Simulation summary

1. LiNO3 [R-3c], Co substituting for Li, 1 in 8: LAK net spin magnetic moment per cell 2 Bohr magnetons, highest spin magnetic moment among all atomic sites 2.293 Bohr magnetons
2. Hf3ZrN4 [Imm2]: GGA-PBE (remark: doubtful: it includes the strain energy of another functional's geometry) formation energy -1.64 eV per atom
3. ZrTaNb2N4 [P3m1]: PET-MAD-S 1.6 (machine-learned potential) lowest optical phonon frequency at Γ (imaginary shown as negative) 105.5 cm⁻¹
4. MgHfTa2O8 [C2, monoclinic], neutral point defect V_Ta (site 1 of 2), calculated in a cell of 24 atoms: GGA-PBE average outward breathing displacement of the defect's nearest neighbours 0.374 angstrom, displacement d_max of the most displaced host atom 0.457 angstrom
5. ordered AlAs0.25P0.75 [P-43m, cubic]: GGA-PBEsol formation energy -0.54 eV per atom
6. Bi2O2Te (bismuth oxytelluride) [I4/mmm, tetragonal], (101) slab, film thickness 7.6 Å: GGA-PBEsol surface formation energy 0.50 J/m²
7. La2PtZnGe2 [P-6m2], neutral Ge vacancy (next to 3 Pt), 24-atom cell, from the pure elements: AM05 (remark: doubtful: it includes the strain energy of another functional's geometry) energy of formation 2.66 eV
8. ordered Ta0.25Nb0.75N [P-6m2, hexagonal], neutral point defect V_Nb (site 1 of 2), calculated in a cell of 32 atoms: optB88-vdW DOS within ~0.4 eV of E_F 0.264 states/eV per atom
9. TiSi [Cmmm], (010) surface, 10.3 Å film: SevenNet-l3i5 (machine-learned potential) surface formation energy 1.24 J/m²
10. HP3-silicon(IV) sulfide (110), film thickness 14.0 Å: PBEsol+D3(BJ) theoretical E_gap 2.44 eV
11. CaZrO3 [P3m1], Hf substituting for Zr, under +2% of biaxial strain in the (0001) plane (on the ordered crystal's own axes), 1 in 6: SevenNet-0 (machine-learned potential) substitutional energy -0.56 eV
12. wurtzite mercuric sulfide (10-10), film thickness 7.2 Å: r2SCAN meta-GGA electron affinity 4.83 eV
13. AlCl3 (aluminum trichloride) [C2/m, monoclinic], two-dimensional structure, 2 monolayers: DFT-LDA ionization energy 7.97 eV
14. vacancy-ordered double perovskite rubidium hexachlorostannate(IV): PET-OMAD-S (machine-learned potential) formation energy -1.54 eV per atom; vs lab value: formation enthalpy -1529 kJ/mol (powder, 298 K, solution calorimetry)
15. FeB-type zirconium monosilicide (001), film thickness 10.6 Å: GGA-PBEsol DOS within ~0.2 eV of E_F 0.690 states/eV per atom
16. FeNiZnSn (110) [P4mm, tetragonal], film thickness 8.6 Å: WC WF 4.22 eV
17. TiSiC2 [P3m1, trigonal], point defect P_C (site 8 of 8), 1 in every 24 substituted: GGA-PBE a-axis length 3.220 angstrom, unit-cell edge length c 21.41 angstrom, average distance from the impurity site to the 4 nearest atoms 2.397 angstrom, change in cell volume per atom 1.519 %
18. La2AgCuSb4 [P-4m2, tetragonal], neutral point defect V_Sb (site 2 of 3), calculated in a cell of 32 atoms: GGA-PBE DOS within ~0.4 eV of E_F 0.280 states/eV per atom
19. CoNiGeSi (010) [Pmc21, orthorhombic], film thickness 11.6 Å: SevenNet-0 (machine-learned potential) surface formation energy 1.66 J/m²
20. Si5C3 [Pm], As substituting for Si (site 4 of 5), 1 in 20: GGA-PBEsol DOS within ~0.4 eV of E_F 0.180 states/eV per atom
21. δ-WN [P-6m2]: GGA-PBEsol formation energy -0.29 eV per atom; vs lab value: formation enthalpy -24.5 kJ/mol (δ, WC-type, 298 K)
22. TiPt3Si4 [Pm, monoclinic], point defect Ga_Si (site 1 of 4), 1 in every 16 substituted: r2SCAN meta-GGA DOS within ~0.4 eV of E_F 0.430 states/eV per atom
23. CaCd3 (111) [Pm-3m, cubic], film thickness 7.9 Å: PET-OMat-S (machine-learned potential) surface formation energy 0.41 J/m²
24. β-cobalt metal: GGA-PBEsol magnetic moment per atom 1.60 μ_B/atom; vs lab value: saturation moment per atom 1.7 μB (fcc, bulk phase value)
25. anti-NiAs-type niobium mononitride: WC DOS within ~0.4 eV of E_F 0.210 states/eV per atom
26. MgCd2ZnTe4 [I-4]: PBE+D3(BJ) C44 14.90 GPa
27. Li2SnN2 (10-11) [P-3m1, trigonal], film thickness 5.0 Å: PBE+D3(BJ) electron affinity 2.01 eV
28. Sn3ZnO4 [Pmm2, orthorhombic], two-dimensional structure, 2 monolayers: PBE+D3(BJ) mean NN distance 2.119 angstrom, vertical height h between the lowest and highest atoms 7.153 angstrom, average layer spacing d_avg 4.788 angstrom
29. Ga4AsPSb2 [Pm]: r2SCAN meta-GGA bulk modulus K 64 GPa
30. Ga3Al2As3Sb2 [R3m], (11-20) surface, 6.2 Å film: PBE+D3(BJ) (remark: doubtful: it includes the strain energy of another functional's geometry) surface formation energy 0.80 J/m²
31. NaOH, P substituting for O in a sheet, 25% P: HSE06 hybrid DFT theoretical maximum gap around the Fermi energy 1.593 eV, theoretical HOMO-LUMO gap 0.000 eV, net spin magnetic moment per cell 1 Bohr magnetons, highest spin magnetic moment among all atomic sites 0.413 Bohr magnetons
32. Ga2AlPAs2 [Imm2, orthorhombic]: PBEsol+D3 atomic volume 21.8 Å³ per atom